Relaxed structures from a DFT study of vanadium (V, which isn't a vacancy) on Cu's site in Cu2O (Pn-3m)

They can include metastable forms and reference structures, such as a clean host or a free molecule. Learned potentials proposed many of the starting structures, and made any amorphous part.

A periodic cell (Cu35O18V, net moment 2 μB), relaxed in HSE06:
54
Lattice="0 -4.2466 -8.4931 -8.4931 0 4.2466 -4.2466 8.4931 0" pbc="T T T"
O -3.128 1.076 -7.473
Cu -4.253 2.113 -6.438
Cu -6.403 4.235 -6.414
Cu -4.296 -2.123 -6.321
Cu -2.154 0.03 -6.32
O -9.285 3.091 -5.43
O -5.332 3.161 -5.365
O -5.382 -1.083 -5.231
O -1.155 -1.002 -5.164
Cu -8.528 0.028 -4.273
Cu -10.383 2.041 -4.292
Cu -6.376 2.093 -4.263
Cu -8.449 4.216 -4.277
Cu -6.53 -2.102 -4.194
Cu -4.296 -0.01 -4.183
Cu -2.178 2.106 -4.227
Cu -4.337 4.245 -4.238
Cu -2.226 -2.069 -4.112
O -7.684 -3.165 -3.176
O -7.46 1.069 -3.167
O -3.165 0.997 -3.127
O -7.579 5.332 -3.123
Cu -6.451 -0.002 -2.061
Cu -4.248 2.112 -2.135
Cu -8.572 2.152 -2.145
Cu -10.797 4.282 -2.11
Cu -6.422 4.308 -2.11
Cu -4.79 6.434 -2.081
Cu -8.635 -2.072 -2.026
Cu -4.389 -2.111 -2.044
Cu -2.225 -0.146 -1.875
O -9.679 3.209 -1.092
O -5.306 3.231 -1.11
O -5.442 -1.076 -0.953
Cu -6.439 6.645 -0.174
V -0.215 -0.056 -0.111
Cu -2.162 2.172 -0.059
Cu -8.513 4.223 -0.074
Cu -4.276 0 0.027
Cu -6.344 2.159 -0.023
Cu -4.238 4.289 -0.032
Cu -8.518 0.052 0.099
Cu -10.804 6.365 0.089
O -7.278 5.231 0.857
O -7.356 1.095 1.086
O -3.189 1.129 1.059
O -11.922 5.356 1.152
Cu -6.137 0.01 2.048
Cu -8.297 6.271 1.968
Cu -8.5 2.135 2.098
Cu -6.335 4.209 2.069
Cu -10.745 4.291 2.1
O -9.595 3.226 3.111
O -11.961 7.492 3.226

A periodic cell (Cu35O18V, net moment 2 μB), relaxed in HSE06:
54
Lattice="0 -4.2466 -8.4931 -8.4931 0 4.2466 -4.2466 8.4931 0" pbc="T T T"
O -3.146 1.056 -7.393
Cu -4.261 -2.119 -6.362
Cu -2.121 -0.031 -6.34
Cu -4.243 2.118 -6.337
Cu -6.374 4.226 -6.341
O -1.074 -1.093 -5.269
O -5.305 -1.043 -5.308
O -9.527 3.178 -5.342
O -5.324 3.158 -5.24
Cu -6.396 -2.148 -4.324
Cu -8.527 -0.014 -4.263
Cu -10.582 2.109 -4.251
Cu -8.486 4.23 -4.259
Cu -2.138 -2.147 -4.218
Cu -4.253 0.021 -4.244
Cu -6.391 2.097 -4.202
Cu -2.129 2.127 -4.243
Cu -4.241 4.239 -4.233
O -7.423 -3.176 -3.175
O -7.468 1.02 -3.18
O -3.199 1.082 -3.177
O -7.451 5.289 -3.167
Cu -10.632 4.179 -2.15
Cu -8.557 -2.159 -2.126
Cu -4.244 -2.122 -2.128
Cu -6.377 -0.01 -2.133
Cu -2.109 0.065 -2.106
Cu -8.508 2.095 -2.12
Cu -4.239 2.158 -2.116
Cu -6.361 4.262 -2.113
Cu -4.166 6.404 -2.136
O -5.284 -1.041 -1.087
O -9.551 3.169 -1.062
O -5.274 3.239 -1.057
O -5.303 7.423 -1.094
Cu -8.487 0.001 -0.017
Cu -4.248 0.014 0.007
Cu -2.149 2.137 0.006
Cu -6.349 2.157 -0.038
Cu -8.486 4.234 -0.008
Cu -4.207 4.266 0.025
Cu -10.587 6.385 -0.034
Cu -6.317 6.412 0.087
O -7.411 1.086 0.994
O -11.648 5.328 1.017
O -7.422 5.295 1.049
O -3.203 1.062 1.091
Cu -6.353 0.013 2.085
Cu -8.491 2.13 2.087
Cu -6.364 4.25 2.118
Cu -10.606 4.272 2.096
Cu -8.467 6.366 2.107
O -9.58 3.191 3.154
V -8.489 -0.002 4.239

A periodic cell (Cu35O18V, net moment 4 μB), relaxed in HSE06 with forces of up to 0.16 eV/Å left:
54
Lattice="0 -4.2466 -8.4931 -8.4931 0 4.2466 -4.2466 8.4931 0" pbc="T T T"
O -3.155 1.064 -7.41
Cu -4.235 -2.125 -6.375
Cu -2.117 -0.014 -6.352
Cu -4.24 2.149 -6.382
Cu -6.341 4.224 -6.38
O -1.078 -1.081 -5.281
O -5.285 -1.045 -5.332
O -9.557 3.193 -5.328
O -5.314 3.166 -5.276
Cu -6.35 -2.092 -4.264
Cu -8.518 -0.006 -4.26
Cu -4.248 0.022 -4.256
Cu -8.493 4.237 -4.256
Cu -2.14 -2.145 -4.233
Cu -6.383 2.106 -4.23
Cu -2.125 2.125 -4.244
Cu -10.627 2.151 -4.247
Cu -4.24 4.242 -4.241
O -7.451 1.036 -3.189
O -3.206 1.091 -3.187
O -7.447 5.289 -3.175
O -7.354 -3.122 -3.128
Cu -2.143 0.009 -2.154
Cu -4.23 6.368 -2.155
Cu -8.497 -2.123 -2.101
Cu -4.244 -2.122 -2.127
Cu -6.367 0.005 -2.128
Cu -8.494 2.098 -2.122
Cu -4.246 2.154 -2.119
Cu -10.592 4.238 -2.097
Cu -6.369 4.246 -2.12
O -5.288 -1.041 -1.076
O -9.536 3.158 -1.054
O -5.287 3.22 -1.053
O -5.373 7.37 -1.131
Cu -8.491 0.001 -0.009
Cu -4.241 0.009 0.005
Cu -6.353 2.145 -0.015
Cu -2.104 2.096 -0.001
Cu -8.487 4.229 0.007
Cu -4.214 4.257 0.016
Cu -6.375 6.345 0.014
Cu -10.589 6.388 -0.018
O -7.421 1.08 1.027
O -11.649 5.321 1.031
O -3.176 1.052 1.076
O -7.444 5.295 1.079
Cu -6.39 0.019 2.126
Cu -8.493 2.099 2.132
Cu -6.365 4.248 2.12
Cu -10.61 4.257 2.105
Cu -8.495 6.372 2.123
O -9.572 3.183 3.166
V -8.49 0 4.243

A periodic cell (Cu35O18V, charge -2, net moment 2 μB), relaxed in HSE06 with forces of up to 0.11 eV/Å left:
54
Lattice="0 -4.2466 -8.4931 -8.4931 0 4.2466 -4.2466 8.4931 0" pbc="T T T"
O -3.062 1.079 -7.403
Cu -4.513 2.259 -6.761
Cu -6.271 4.054 -6.479
Cu -4.269 -2.096 -6.302
Cu -2.115 -0.01 -6.298
O -9.228 3.038 -5.469
O -5.386 -1.022 -5.286
O -1.116 -1.057 -5.163
O -5.287 3.102 -5.083
Cu -6.515 -2.067 -4.264
Cu -8.58 -0.014 -4.279
Cu -10.409 2.053 -4.319
Cu -8.436 4.18 -4.316
Cu -4.329 0.014 -4.18
Cu -2.275 2.083 -4.231
Cu -2.206 -2.088 -4.073
Cu -6.393 2.065 -4.09
Cu -4.318 4.272 -4.09
O -7.654 -3.122 -3.255
O -7.529 0.985 -3.119
O -3.243 1.015 -3.084
O -7.639 5.317 -3.142
Cu -8.659 2.096 -2.159
Cu -10.876 4.248 -2.185
Cu -8.622 -2.106 -2.063
Cu -4.283 2.168 -2.09
Cu -6.44 4.378 -2.085
Cu -4.382 -2.097 -2.035
Cu -2.195 -0.21 -1.974
Cu -6.447 -0.01 -2.015
Cu -4.729 6.537 -2.046
O -9.808 3.149 -1.153
O -5.3 3.329 -1.068
O -5.372 -1.026 -0.92
V -0.27 -0.047 -0.155
Cu -8.63 4.146 -0.153
Cu -6.327 2.204 -0.035
Cu -2.167 2.154 -0.028
Cu -4.211 4.363 0.017
Cu -6.308 6.657 -0.035
Cu -8.51 0.023 0.127
Cu -4.179 0.018 0.074
Cu -10.744 6.416 0.107
O -7.379 5.131 0.74
O -7.322 1.113 1.046
O -3.137 1.136 1.152
O -11.856 5.441 1.192
Cu -8.276 6.224 1.904
Cu -6.101 0.015 2.043
Cu -8.516 2.115 2.047
Cu -6.371 4.215 1.987
Cu -10.73 4.313 2.114
O -9.62 3.186 3.083
O -11.821 7.58 3.218

A periodic cell (Cu35O18V, charge -1, net moment 1 μB), relaxed in HSE06:
54
Lattice="0 -4.2466 -8.4931 -8.4931 0 4.2466 -4.2466 8.4931 0" pbc="T T T"
O -3.11 1.094 -7.462
Cu -4.319 2.166 -6.489
Cu -6.346 4.19 -6.424
Cu -4.287 -2.096 -6.314
Cu -2.148 0.029 -6.327
O -9.251 3.054 -5.457
O -5.389 -1.054 -5.25
O -1.153 -1.004 -5.173
O -5.322 3.155 -5.226
Cu -8.541 -0.001 -4.277
Cu -10.375 2.035 -4.309
Cu -8.45 4.195 -4.301
Cu -6.52 -2.088 -4.212
Cu -4.307 0.007 -4.187
Cu -6.384 2.082 -4.179
Cu -2.221 2.095 -4.225
Cu -4.329 4.27 -4.153
Cu -2.226 -2.06 -4.092
O -7.667 -3.143 -3.186
O -7.488 1.025 -3.143
O -3.201 1.009 -3.102
O -7.618 5.323 -3.141
Cu -8.6 2.124 -2.143
Cu -4.269 2.142 -2.119
Cu -10.819 4.274 -2.123
Cu -6.438 4.343 -2.104
Cu -4.775 6.497 -2.079
Cu -8.638 -2.073 -2.034
Cu -4.379 -2.104 -2.034
Cu -6.444 -0.008 -2.035
Cu -2.191 -0.197 -1.929
O -9.722 3.18 -1.108
O -5.308 3.28 -1.099
O -5.404 -1.054 -0.932
V -0.204 -0.029 -0.142
Cu -2.167 2.176 -0.053
Cu -8.54 4.188 -0.11
Cu -4.221 0.014 0.042
Cu -6.334 2.181 -0.032
Cu -4.232 4.33 -0.025
Cu -6.29 6.714 -0.02
Cu -8.52 0.039 0.119
Cu -10.768 6.388 0.106
O -7.292 5.196 0.787
O -7.324 1.093 1.065
O -3.173 1.153 1.095
O -11.88 5.402 1.188
Cu -8.269 6.246 1.926
Cu -6.096 0.01 2.033
Cu -6.347 4.215 2.031
Cu -8.489 2.112 2.077
Cu -10.725 4.295 2.108
O -9.591 3.196 3.092
O -11.887 7.538 3.232

A periodic cell (Cu35O18V, charge -1, net moment 3 μB), relaxed in HSE06 with forces of up to 0.16 eV/Å left:
54
Lattice="0 -4.2466 -8.4931 -8.4931 0 4.2466 -4.2466 8.4931 0" pbc="T T T"
O -3.118 1.078 -7.439
Cu -4.265 2.131 -6.434
Cu -6.382 4.214 -6.408
Cu -4.271 -2.131 -6.315
Cu -2.142 0.022 -6.306
O -9.243 3.08 -5.441
O -5.343 3.139 -5.305
O -5.354 -1.08 -5.235
O -1.131 -1.011 -5.16
Cu -8.554 0.036 -4.285
Cu -10.427 2.081 -4.312
Cu -8.432 4.212 -4.286
Cu -6.512 -2.097 -4.211
Cu -4.287 -0.006 -4.176
Cu -6.388 2.075 -4.219
Cu -2.187 2.105 -4.228
Cu -4.346 4.254 -4.222
Cu -2.198 -2.071 -4.094
O -7.648 -3.137 -3.178
O -7.476 1.038 -3.15
O -3.172 1.009 -3.118
O -7.581 5.336 -3.129
Cu -8.595 2.139 -2.161
Cu -4.243 2.131 -2.124
Cu -10.799 4.277 -2.134
Cu -6.406 4.339 -2.108
Cu -8.611 -2.069 -2.034
Cu -4.383 -2.106 -2.042
Cu -6.446 -0.007 -2.04
Cu -4.718 6.497 -2.001
Cu -2.236 -0.177 -1.895
O -9.697 3.199 -1.109
O -5.289 3.262 -1.106
O -5.418 -1.063 -0.937
Cu -6.43 6.615 -0.168
V -0.293 -0.028 -0.091
Cu -2.146 2.185 -0.065
Cu -8.527 4.199 -0.087
Cu -4.242 0.002 0.05
Cu -6.324 2.175 -0.036
Cu -4.224 4.311 -0.016
Cu -8.501 0.057 0.1
Cu -10.796 6.391 0.096
O -7.286 5.186 0.85
O -7.341 1.121 1.063
O -3.152 1.137 1.07
O -11.93 5.388 1.141
Cu -8.276 6.253 1.959
Cu -6.162 0.002 2.073
Cu -8.502 2.146 2.08
Cu -6.328 4.186 2.064
Cu -10.755 4.327 2.087
O -9.61 3.257 3.077
O -11.866 7.537 3.244

A periodic cell (Cu35O18V, charge +1, net moment 1 μB), relaxed in HSE06 with forces of up to 0.23 eV/Å left:
54
Lattice="0 -4.2466 -8.4931 -8.4931 0 4.2466 -4.2466 8.4931 0" pbc="T T T"
O -3.162 1.103 -7.505
Cu -4.256 2.174 -6.502
Cu -6.395 4.232 -6.429
Cu -4.299 -2.137 -6.329
Cu -2.171 0.061 -6.346
O -9.297 3.103 -5.42
O -5.293 3.19 -5.385
O -5.361 -1.088 -5.221
O -1.166 -0.993 -5.206
Cu -8.518 0.033 -4.264
Cu -10.393 2.047 -4.3
Cu -6.351 2.116 -4.283
Cu -8.425 4.225 -4.279
Cu -6.52 -2.101 -4.184
Cu -4.276 -0.007 -4.177
Cu -2.159 2.12 -4.225
Cu -4.311 4.269 -4.231
Cu -2.215 -2.054 -4.127
O -7.695 -3.19 -3.2
O -7.448 1.097 -3.186
O -3.148 1.013 -3.126
O -7.545 5.342 -3.123
Cu -8.562 2.165 -2.15
Cu -8.64 -2.078 -2.05
Cu -4.373 -2.112 -2.05
Cu -6.459 0.001 -2.084
Cu -4.252 2.111 -2.136
Cu -10.787 4.299 -2.101
Cu -6.414 4.299 -2.103
Cu -4.776 6.431 -2.077
Cu -2.225 -0.146 -1.884
O -9.663 3.223 -1.088
O -5.33 3.196 -1.096
O -5.458 -1.089 -0.979
Cu -6.457 6.623 -0.184
V -0.248 -0.066 -0.081
Cu -2.158 2.134 -0.056
Cu -8.495 4.229 -0.066
Cu -4.298 -0.023 0.01
Cu -6.374 2.138 0.009
Cu -4.26 4.271 -0.043
Cu -8.537 0.04 0.086
Cu -10.809 6.36 0.084
O -7.269 5.232 0.887
O -3.209 1.096 1.044
O -7.398 1.069 1.122
O -11.904 5.366 1.185
Cu -8.297 6.274 1.99
Cu -6.147 0.005 2.051
Cu -6.317 4.205 2.086
Cu -10.739 4.276 2.13
Cu -8.526 2.07 2.163
O -9.586 3.202 3.143
O -11.988 7.54 3.251

A periodic cell (Cu35O18V, charge +2, net moment 2 μB), relaxed in DD-RSH-CAM:
54
Lattice="0 -4.2466 -8.4931 -8.4931 0 4.2466 -4.2466 8.4931 0" pbc="T T T"
O -3.182 1.082 -7.473
Cu -4.239 -2.137 -6.398
Cu -2.151 0.014 -6.359
Cu -4.233 2.156 -6.415
Cu -6.353 4.24 -6.406
O -5.274 -1.054 -5.347
O -1.071 -1.055 -5.32
O -9.528 3.205 -5.271
O -5.273 3.21 -5.337
Cu -6.348 -2.105 -4.283
Cu -8.476 0.022 -4.258
Cu -4.234 0.007 -4.266
Cu -6.331 2.137 -4.272
Cu -2.11 -2.091 -4.221
Cu -10.578 2.166 -4.198
Cu -4.213 4.242 -4.235
Cu -8.454 4.289 -4.212
O -7.425 -3.163 -3.19
O -7.432 1.102 -3.205
O -3.195 1.075 -3.192
O -7.386 5.334 -3.14
Cu -6.374 0.001 -2.17
Cu -8.534 2.117 -2.178
Cu -8.513 -2.105 -2.138
Cu -4.244 -2.115 -2.122
Cu -2.134 0.012 -2.127
Cu -4.256 2.117 -2.123
Cu -10.606 4.243 -2.121
Cu -6.362 4.243 -2.083
Cu -4.204 6.359 -2.108
O -5.347 -1.082 -1.096
O -5.329 3.142 -1.053
O -9.538 3.161 -1.074
O -5.302 7.421 -1.069
Cu -8.52 -0.002 0.005
Cu -4.274 -0.027 -0.036
Cu -10.609 2.125 0.009
Cu -6.404 2.098 0.009
Cu -2.108 2.071 -0.007
Cu -8.489 4.235 0.005
Cu -4.269 4.219 0.001
Cu -10.606 6.332 -0.015
Cu -6.39 6.369 0.017
O -3.204 1.03 1.037
O -7.443 1.024 1.086
O -11.645 5.296 1.091
O -7.446 5.303 1.082
Cu -8.493 2.113 2.139
Cu -10.583 4.233 2.134
Cu -6.363 4.248 2.117
Cu -8.483 6.376 2.144
Cu -6.403 0 2.197
O -9.547 3.177 3.217
V -8.51 0.033 4.238

A periodic cell (Cu35O18V, charge +1, net moment 3 μB), relaxed in DD-RSH-CAM with forces of up to 0.10 eV/Å left:
54
Lattice="0 -4.2466 -8.4931 -8.4931 0 4.2466 -4.2466 8.4931 0" pbc="T T T"
O -3.183 1.074 -7.433
Cu -4.236 -2.123 -6.393
Cu -2.129 0.014 -6.355
Cu -4.247 2.137 -6.379
Cu -6.345 4.225 -6.401
O -1.056 -1.06 -5.314
O -5.272 -1.031 -5.348
O -9.556 3.201 -5.295
O -5.308 3.184 -5.306
Cu -6.335 -2.097 -4.288
Cu -4.236 0.024 -4.258
Cu -4.224 4.235 -4.25
Cu -2.111 -2.107 -4.239
Cu -8.493 -0.001 -4.243
Cu -6.367 2.114 -4.242
Cu -2.126 2.135 -4.236
Cu -10.638 2.17 -4.229
Cu -8.477 4.259 -4.233
O -7.405 -3.162 -3.201
O -7.445 1.069 -3.178
O -3.196 1.084 -3.178
O -7.402 5.317 -3.175
Cu -6.371 -0.007 -2.154
Cu -8.494 -2.11 -2.137
Cu -4.233 -2.122 -2.14
Cu -2.126 0.018 -2.128
Cu -8.497 2.118 -2.112
Cu -4.253 2.133 -2.113
Cu -10.597 4.235 -2.134
Cu -6.366 4.25 -2.098
Cu -4.208 6.357 -2.143
O -5.313 -1.075 -1.101
O -9.549 3.178 -1.053
O -5.305 7.406 -1.083
O -5.309 3.179 -1.049
Cu -8.502 0.004 0.002
Cu -4.255 -0.02 -0.021
Cu -6.385 2.134 0.014
Cu -2.105 2.066 -0.002
Cu -8.5 4.247 0.009
Cu -4.25 4.244 0.012
Cu -10.594 6.342 -0.033
Cu -6.383 6.363 0.015
V -4.248 8.485 0.003
O -11.646 5.297 1.047
O -3.19 1.033 1.061
O -7.438 1.057 1.074
O -7.459 5.315 1.082
Cu -8.498 2.107 2.144
Cu -10.596 4.224 2.112
Cu -6.37 4.263 2.116
Cu -8.504 6.381 2.143
Cu -6.388 0.011 2.155
O -9.558 3.165 3.206

A periodic cell (Cu35O18V, net moment 4 μB), relaxed in DD-RSH-CAM with forces of up to 0.25 eV/Å left:
54
Lattice="0 -4.2466 -8.4931 -8.4931 0 4.2466 -4.2466 8.4931 0" pbc="T T T"
O -3.172 1.07 -7.423
Cu -4.223 -2.135 -6.399
Cu -2.125 -0.006 -6.369
Cu -4.239 2.161 -6.384
Cu -6.317 4.222 -6.398
O -5.263 -1.048 -5.358
O -1.07 -1.084 -5.323
O -9.56 3.212 -5.303
O -5.292 3.191 -5.268
Cu -6.33 -2.098 -4.283
Cu -8.497 -0.013 -4.272
Cu -4.242 0.018 -4.265
V -8.489 -4.242 -4.248
Cu -2.125 -2.115 -4.234
Cu -6.362 2.117 -4.236
Cu -10.646 2.176 -4.236
Cu -8.482 4.258 -4.237
Cu -4.22 4.259 -4.223
O -7.348 -3.145 -3.158
O -7.44 1.047 -3.205
O -3.215 1.097 -3.191
O -7.419 5.311 -3.17
Cu -6.366 -0.008 -2.156
Cu -8.48 -2.133 -2.123
Cu -4.241 -2.122 -2.129
Cu -2.156 0.009 -2.149
Cu -8.483 2.094 -2.128
Cu -4.257 2.153 -2.12
Cu -10.573 4.242 -2.099
Cu -6.37 4.255 -2.099
Cu -4.244 6.387 -2.129
O -5.309 -1.06 -1.088
O -9.522 3.151 -1.054
O -5.377 7.397 -1.092
O -5.303 3.199 -1.045
Cu -8.508 -0.009 -0.024
Cu -4.249 -0.012 -0.012
Cu -10.615 2.125 0.002
Cu -6.375 2.131 -0.007
Cu -2.09 2.066 -0.009
Cu -8.492 4.232 0.015
Cu -4.244 4.257 0.021
Cu -10.598 6.367 -0.019
Cu -6.394 6.354 0.043
O -7.437 1.053 1.027
O -3.172 1.029 1.06
O -11.655 5.337 1.07
O -7.47 5.298 1.106
Cu -8.497 2.084 2.133
Cu -6.367 4.247 2.12
Cu -10.609 4.25 2.116
Cu -6.411 0.017 2.151
Cu -8.509 6.381 2.152
O -9.568 3.171 3.172

A periodic cell (Cu35O18V, charge -1, net moment 3 μB), relaxed in DD-RSH-CAM with forces of up to 0.17 eV/Å left:
54
Lattice="0 -4.2466 -8.4931 -8.4931 0 4.2466 -4.2466 8.4931 0" pbc="T T T"
O -3.144 1.061 -7.438
Cu -4.267 2.135 -6.444
Cu -6.389 4.216 -6.413
Cu -4.285 -2.14 -6.309
Cu -2.15 0.014 -6.322
O -9.25 3.075 -5.437
O -5.336 3.142 -5.322
O -5.36 -1.103 -5.23
O -1.145 -1 -5.162
Cu -8.56 0.025 -4.286
Cu -10.456 2.069 -4.326
Cu -2.19 2.126 -4.25
Cu -8.417 4.198 -4.295
Cu -6.521 -2.104 -4.201
Cu -4.304 0 -4.196
Cu -6.392 2.08 -4.239
Cu -4.354 4.252 -4.229
Cu -2.208 -2.065 -4.1
O -7.476 1.033 -3.172
O -3.203 1.041 -3.161
O -7.639 -3.137 -3.145
O -7.58 5.33 -3.136
Cu -8.573 2.136 -2.172
Cu -6.453 -0.004 -2.055
Cu -4.264 2.137 -2.148
Cu -10.789 4.264 -2.117
Cu -6.415 4.331 -2.111
Cu -4.716 6.463 -2.051
Cu -8.631 -2.076 -2.02
Cu -4.38 -2.113 -2.048
Cu -2.23 -0.12 -1.906
O -9.662 3.19 -1.119
O -5.31 3.246 -1.112
O -5.424 -1.061 -0.96
V -0.262 0.004 -0.066
Cu -2.171 2.16 -0.066
Cu -8.513 4.191 -0.083
Cu -6.437 6.629 -0.145
Cu -4.272 0.005 0.042
Cu -6.339 2.165 -0.036
Cu -4.234 4.291 -0.029
Cu -8.506 0.059 0.094
Cu -10.783 6.388 0.082
O -7.3 5.178 0.881
O -7.363 1.131 1.069
O -3.191 1.123 1.073
O -11.891 5.354 1.111
Cu -8.288 6.248 1.971
Cu -6.195 -0.02 2.073
Cu -8.524 2.118 2.109
Cu -6.341 4.177 2.088
Cu -10.744 4.305 2.089
O -9.621 3.234 3.097
O -11.909 7.515 3.239

A periodic cell (Cu35O18V, charge -2), relaxed in DD-RSH-CAM with forces of up to 0.16 eV/Å left:
54
Lattice="0 -4.2466 -8.4931 -8.4931 0 4.2466 -4.2466 8.4931 0" pbc="T T T"
O -3.026 1.04 -7.377
Cu -4.479 2.278 -6.787
Cu -4.256 -2.094 -6.351
Cu -6.338 4.181 -6.36
Cu -2.085 -0.025 -6.259
O -9.228 3.079 -5.427
O -5.448 -1.095 -5.333
O -5.363 3.106 -5.153
O -1.078 -1.047 -5.119
Cu -6.62 -2.139 -4.349
Cu -8.548 0.042 -4.268
Cu -10.356 2.031 -4.265
Cu -8.429 4.215 -4.282
Cu -4.411 -0.047 -4.233
Cu -2.296 2.034 -4.219
Cu -4.364 4.255 -4.162
Cu -2.216 -2.077 -4.104
Cu -6.423 2.065 -4.1
O -7.741 -3.193 -3.266
O -3.328 0.941 -3.144
O -7.521 1.002 -3.067
O -7.602 5.342 -3.125
Cu -10.933 4.173 -2.168
Cu -8.651 2.099 -2.084
Cu -4.291 2.128 -2.129
Cu -6.423 4.366 -2.084
Cu -4.76 6.503 -2.062
Cu -8.633 -2.11 -2.047
Cu -4.366 -2.091 -2.032
Cu -6.438 -0.016 -1.99
Cu -2.062 0.038 -1.901
O -9.814 3.15 -1.093
O -5.247 3.333 -1.107
O -5.347 -1.03 -0.912
V -0.17 -0.097 -0.153
Cu -6.246 2.211 -0.057
Cu -2.11 2.222 -0.08
Cu -8.645 4.168 -0.11
Cu -4.134 0.043 0.043
Cu -4.163 4.346 0.01
Cu -6.301 6.662 -0.027
Cu -8.454 0.053 0.149
Cu -10.757 6.419 0.072
O -7.402 5.179 0.763
O -7.214 1.128 1.021
O -3.078 1.167 1.109
O -11.911 5.436 1.103
Cu -8.312 6.254 1.925
Cu -6.051 0.017 2.014
Cu -6.413 4.185 1.962
Cu -10.745 4.395 2.079
Cu -8.693 1.791 2.19
O -9.602 3.348 3.059
O -11.836 7.533 3.249

A periodic cell (Cu35O18V), relaxed in DD-RSH-CAM with forces of up to 0.15 eV/Å left:
54
Lattice="0 -4.2466 -8.4931 -8.4931 0 4.2466 -4.2466 8.4931 0" pbc="T T T"
O -3.134 1.077 -7.479
Cu -4.258 2.11 -6.447
Cu -6.404 4.245 -6.406
Cu -4.293 -2.114 -6.327
Cu -2.168 0.04 -6.32
O -9.257 3.109 -5.427
O -5.335 3.155 -5.369
O -5.385 -1.084 -5.242
O -1.169 -0.987 -5.16
Cu -8.53 0.024 -4.269
Cu -10.384 2.044 -4.314
Cu -6.385 2.094 -4.261
Cu -8.425 4.225 -4.268
Cu -6.524 -2.102 -4.191
Cu -4.307 -0.009 -4.194
Cu -2.2 2.099 -4.229
Cu -4.334 4.228 -4.25
Cu -2.233 -2.057 -4.117
O -7.704 -3.164 -3.177
O -7.468 1.065 -3.165
O -3.194 0.999 -3.129
O -7.556 5.339 -3.111
Cu -6.455 -0.003 -2.065
Cu -8.577 2.14 -2.138
Cu -4.264 2.113 -2.136
Cu -10.797 4.279 -2.113
Cu -6.423 4.3 -2.095
Cu -4.759 6.407 -2.104
Cu -8.651 -2.056 -2.023
Cu -4.371 -2.111 -2.036
Cu -2.19 -0.094 -1.851
O -9.69 3.192 -1.095
O -5.308 3.228 -1.103
O -5.44 -1.076 -0.966
V -0.168 -0.039 -0.124
Cu -8.53 4.207 -0.074
Cu -6.382 6.659 -0.109
Cu -4.291 0.006 0.025
Cu -6.351 2.162 -0.021
Cu -2.168 2.164 -0.048
Cu -4.242 4.295 -0.038
Cu -8.527 0.058 0.102
Cu -10.784 6.355 0.078
O -7.305 5.218 0.86
O -7.369 1.105 1.08
O -3.203 1.123 1.062
O -11.89 5.326 1.121
Cu -6.139 0.01 2.043
Cu -8.303 6.267 1.971
Cu -8.505 2.13 2.104
Cu -6.352 4.202 2.066
Cu -10.725 4.278 2.1
O -9.591 3.213 3.128
O -11.958 7.498 3.214

A periodic cell (Cu35O18V, net moment 2 μB), relaxed in DD-RSH-CAM:
54
Lattice="0 -4.2466 -8.4931 -8.4931 0 4.2466 -4.2466 8.4931 0" pbc="T T T"
O -3.161 1.057 -7.404
Cu -4.263 -2.11 -6.359
Cu -2.125 -0.017 -6.349
Cu -4.246 2.112 -6.334
Cu -6.391 4.236 -6.335
O -1.077 -1.069 -5.271
O -5.305 -1.037 -5.31
O -9.518 3.179 -5.329
O -5.321 3.166 -5.25
Cu -6.372 -2.138 -4.294
Cu -8.526 -0.003 -4.253
Cu -10.578 2.102 -4.251
Cu -8.47 4.233 -4.253
Cu -2.135 -2.132 -4.222
Cu -4.246 0.022 -4.248
Cu -6.393 2.118 -4.202
Cu -2.125 2.116 -4.246
Cu -4.251 4.242 -4.232
O -7.425 -3.185 -3.182
O -7.458 1.03 -3.178
O -3.204 1.086 -3.175
O -7.443 5.304 -3.163
Cu -4.19 6.373 -2.161
Cu -8.557 -2.151 -2.124
Cu -4.244 -2.12 -2.125
Cu -6.378 -0.003 -2.124
Cu -2.114 0.041 -2.126
Cu -8.5 2.096 -2.118
Cu -4.244 2.157 -2.118
Cu -10.609 4.197 -2.148
Cu -6.362 4.263 -2.115
O -5.29 -1.049 -1.087
O -9.547 3.162 -1.064
O -5.284 3.23 -1.06
O -5.286 7.417 -1.106
Cu -8.484 0.007 -0.016
Cu -4.264 0.015 0.01
Cu -6.349 2.144 -0.032
Cu -2.158 2.145 0.007
Cu -8.479 4.223 -0.009
Cu -4.214 4.258 0.018
Cu -10.59 6.381 -0.03
Cu -6.332 6.403 0.068
O -7.409 1.076 1.009
O -11.639 5.308 1.015
O -3.223 1.069 1.09
O -7.437 5.295 1.056
Cu -6.337 0.005 2.085
Cu -8.485 2.135 2.086
Cu -6.367 4.247 2.11
Cu -10.601 4.265 2.11
Cu -8.471 6.364 2.116
O -9.563 3.191 3.162
V -12.729 8.483 4.229

A periodic cell (Cu35O18V, charge -2, net moment 2 μB), relaxed in DD-RSH-CAM:
54
Lattice="0 -4.2466 -8.4931 -8.4931 0 4.2466 -4.2466 8.4931 0" pbc="T T T"
O -3.061 1.055 -7.411
Cu -4.485 2.227 -6.712
Cu -6.314 4.103 -6.442
Cu -4.275 -2.094 -6.315
Cu -2.119 -0.024 -6.305
O -9.209 3.063 -5.45
O -5.393 -1.045 -5.289
O -1.128 -1.059 -5.159
O -5.314 3.117 -5.113
Cu -6.51 -2.083 -4.252
Cu -8.571 -0.009 -4.277
Cu -10.424 2.063 -4.329
Cu -2.293 2.098 -4.25
Cu -8.411 4.195 -4.302
Cu -4.354 0.023 -4.206
Cu -6.406 2.073 -4.105
Cu -4.327 4.265 -4.119
Cu -2.199 -2.07 -4.05
O -7.638 -3.128 -3.219
O -7.524 0.989 -3.122
O -3.283 1.039 -3.121
O -7.611 5.328 -3.128
Cu -8.646 2.09 -2.154
Cu -10.847 4.242 -2.171
Cu -4.298 2.173 -2.102
Cu -6.427 4.375 -2.071
Cu -4.702 6.518 -2.09
Cu -8.623 -2.108 -2.048
Cu -4.355 -2.083 -2.029
Cu -2.164 -0.136 -1.971
Cu -6.45 -0.007 -2.019
O -9.779 3.144 -1.147
O -5.305 3.314 -1.06
O -5.372 -1.022 -0.934
V -0.233 -0.025 -0.129
Cu -2.159 2.131 -0.06
Cu -8.625 4.148 -0.137
Cu -6.337 2.199 -0.029
Cu -4.199 4.337 0.011
Cu -6.31 6.641 -0.032
Cu -8.519 0.02 0.124
Cu -4.21 0.038 0.061
Cu -10.722 6.41 0.093
O -7.398 5.136 0.777
O -7.347 1.122 1.042
O -3.163 1.147 1.122
O -11.822 5.402 1.143
Cu -8.292 6.234 1.923
Cu -6.389 4.2 2.005
Cu -6.135 0.001 2.053
Cu -8.526 2.089 2.078
Cu -10.705 4.305 2.101
O -9.606 3.193 3.09
O -11.845 7.544 3.2
